Simulation summary

r²SCAN+rVV10 gives a free-standing 2D crystal of 1T-HfSe2 (3 layers) an electron affinity of 5.03 eV.

BLYP predicts that the (001) facet of alpha-cristobalite-like CO2 (4.2 Å film) (remark: doubtful: it includes the strain energy of another functional's geometry) has a surface energy of -1.03 J/m2.

GGA-PBE gives a neutral vacancy on the Al sublattice (V_Al) in MoAl2 (P4/mmm) (under +0.75% of biaxial strain in the (001) plane, 48-atom cell, Mo-rich) a defect formation energy of 3.22 eV.

GGA-PBEsol predicts that YRu2Si2 (I4/mmm) has a density of states within about 0.4 eV of the Fermi level of 0.489 states/eV per atom.

GGA-PBEsol gives a neutral Sn-on-Ni antisite defect (Sn_Ni) in Sc2Ni2Sn (P4/mbm) (30-atom cell, from the pure elements) a defect formation energy of 0.47 eV.

GGA-PBE predicts that wurtzite SiC has an energy of formation of -0.27 eV/atom. Measurements on SiC (phase not stated) find a formation enthalpy of -0.338 eV/atom (298 K, marked uncertain).

PBE+D3(BJ) predicts that Mg2SnPbO4 (I4mm) has a hole mass (harmonic mean over directions) of 0.821 m_e and a highest zone-centre vibration of the computed cell of 605.5 cm⁻¹.

GGA-PBEsol predicts that Mo substituting for Ta in TaVO5 (Pnma) (1 in 4) (remark: doubtful) has a substitution energy of 3.43 eV.

LDA gives the (100) facet of ordered Ta0.5Nb0.5P (Imm2) (9.9 Å film) a work function of 4.85 eV.

HSE06+D3(BJ) gives the (110) facet of rock-salt SrTe (7.1 Å film) a calculated smallest direct gap of 1.651 eV. Measurements on bulk SrTe (Fm-3m) find a smallest direct gap of 3.6 eV (optical spectroscopy).

GGA-PBEsol gives the (010) facet of W6C5 (C2/m) (4.6 Å film) a surface energy of 3.11 J/m2.

GGA-PBEsol gives a neutral Nb-on-Mo antisite defect (Nb_Mo) (site 1 of 3) in NbMo3CN3 (P3m1) (32-atom cell) (remark: doubtful: the average over energy may be far from the value at the Fermi level itself, and can even change the other way) a density of states within about 0.4 eV of the Fermi level of 0.345 states/eV per atom.

LAK gives a Ga dopant on a Sn site (Ga_Sn) (next to 3 Ge and 1 Si) in SnGeSi (P3m1) (25% Ga) a density of states within about 0.4 eV of the Fermi level of 0.175 states/eV per atom.

PET-OMat-S (machine-learned potential) gives the (0001) facet of alpha-quartz SiO2 (16.3 Å film) a surface energy of 2.23 J/m2. As measured, SiO2 (quartz, P3121) has a mean surface energy of 0.78 J/m² (powder).

HSE gives a neutral vacancy on the Te sublattice (V_Te) (next to 3 Sb) in a sheet of BiSbSeTe2 (35-atom cell) a calculated widest gap near the Fermi level of 0.708 eV and a calculated gap between filled and empty levels of 0.708 eV.

r²SCAN predicts that the (110) facet of alpha-YbH2 (5.9 Å film) (remark: 4f levels left out) has an ionization energy of 4.67 eV.